Task: estimate the SevenNet-l3i5 (machine-learned potential) result for RbTe (space group Pbam).
Answer: volume 41.8 A^3/atom

Task: estimate the LDA result for RbO2Cl (space group Cmcm) (+1% biaxial strain in the (001) plane).
Answer: volume 18.0 A^3/atom

Q: What does vdW-DF3-opt2 give for Ba2CdNi (space group R3m)?
A: The volume is 37.3 A^3/atom.

Q: What does PBEsol give for F6SrZr (space group P312)?
A: The volume is 18.5 A^3/atom.

Q: What does optB88-vdW give for Al4CN2O (space group I-42m) (at 3 GPa)?
A: The volume is 11.0 A^3/atom.

Task: estimate the optB86b-vdW result for SrTiNiAs2 (space group I-4m2).
Answer: volume 20.0 A^3/atom

Experiment gives Sc3InN (Pm-3m) a volume of 17.60 Å³/atom (diffraction).
Task: estimate the OFR2 result for antiperovskite Sc3InN (space group Pm-3m).
Answer: volume 17.4 A^3/atom

Q: What does r2SCAN give for Cd3S2Se (space group Cmc21)?
A: The volume is 26.5 A^3/atom.

Q: What does AM05 give for Pt2Sc3 (space group P-3m1)?
A: The volume is 19.8 A^3/atom.

Q: What does HSE06 give for At2H4KLi5 (space group C222)?
A: The volume is 17.3 A^3/atom.

Q: What does r2SCAN give for Mo3Nb5 (space group P4/mmm) (at 3 GPa)?
A: The volume is 16.8 A^3/atom.

Task: estimate the PET-MAD-S 1.6 (machine-learned potential) result for ordered AlSb0.75As0.25 (space group R-3m) (at 4.5 GPa).
Answer: volume 20.9 A^3/atom